First-principles data

Experiment gives IrS2 (Pnma) a = 19.791, b = 3.567, c = 5.624 Å (diffraction, on the paper's own axes). With MS2, we obtain for iridium disulfide (space group Pnma) a lattice constant a of 19.858 Å, a lattice constant b of 3.575 Å and a lattice constant c of 5.637 Å.
Experimentally, RhAl (Pm-3m) has a = 2.981 Å (B2). Calculations on B2 RhAl (space group Pm-3m) with LAK yield a lattice constant a of 3.003 Å.
Measurements on NaI (Fm-3m) find a = 6.462 Å (NaCl structure). Calculations on rock-salt sodium iodide with MS2 yield a lattice constant a of 6.440 Å.
Experiment gives AlVTe2O8 (P21/c) a = 7.935 Å (298 K, X-ray diffraction, on the paper's own axes). Calculations on AlVTe2O8 (space group P2_1/c) with optB88-vdW yield a lattice constant a of 7.939 Å, a lattice constant b of 4.842 Å, a lattice constant c of 17.683 Å and a cell angle β of 113.21 degrees.
In the lab, LiCdP (F-43m) shows a = 6.087 Å (experimental value quoted from Pearson's Handbook). Calculations on half-Heusler LiCdP (space group F-43m) with HSEsol yield a lattice constant a of 6.032 Å.
In the lab, Ta2C (P-3m1) shows a = 3.1, c = 4.93 Å (hexagonal). Calculations on anti-CdI2-type tantalum hemicarbide with r²SCAN yield a lattice constant a of 3.111 Å and a lattice constant c of 4.944 Å.
In the lab, ZrRh3 (Pm-3m) shows a = 3.928 Å (Cu3Au-type, zirconium-rich limit of homogeneity range). With PBEsol, we obtain for L12 ZrRh3 (space group Pm-3m) a lattice constant a of 3.904 Å.
In the lab, K3SbS4 (Cmc21) shows a = 10.712, b = 11.289, c = 7.705 Å (diffraction, on the paper's own axes). Calculations on orthorhombic potassium thioantimonate with B3LYP yield a lattice constant a of 11.054 Å, a lattice constant b of 11.673 Å and a lattice constant c of 7.886 Å.
As measured, TlSbS2 (P-1) has a = 6.123, b = 6.293, c = 11.838 Å (on the paper's own axes). With r²SCAN-L, we obtain for weissbergite (thallium antimony sulfide) (space group P-1) a lattice constant a of 6.263 Å, a lattice constant b of 6.485 Å, a lattice constant c of 11.938 Å, a cell angle α of 101.04 degrees, a cell angle β of 98.08 degrees and a cell angle γ of 104.05 degrees.
Measurements on Rh2FeSn (I4/mmm) find a = 4.15, c = 6.912 Å (tetragonally distorted Heusler, 293 K). With revPBE, we obtain for tetragonal Heusler Rh2FeSn a lattice constant a of 4.176 Å and a lattice constant c of 7.110 Å.
In experiments on CsPbCl3 (Pm-3m), a = 5.61 Å (cubic perovskite). With rVV10, we obtain for cubic cesium lead chloride a lattice constant a of 5.676 Å.
Experiment gives Cu2CdGeS4 (Pmn21) a = 7.705 Å (powder X-ray diffraction, on the paper's own axes). With revPBE+D3, we obtain for orthorhombic copper cadmium germanium sulfide a lattice constant a of 7.627 Å, a lattice constant b of 6.458 Å and a lattice constant c of 6.258 Å.